orthorhombic GeIr [Pnma, orthorhombic]; r2SCAN+rVV10; volume 15.4 Å³ per atom [experimental value: volume 15.37 Å³/atom (diffraction)]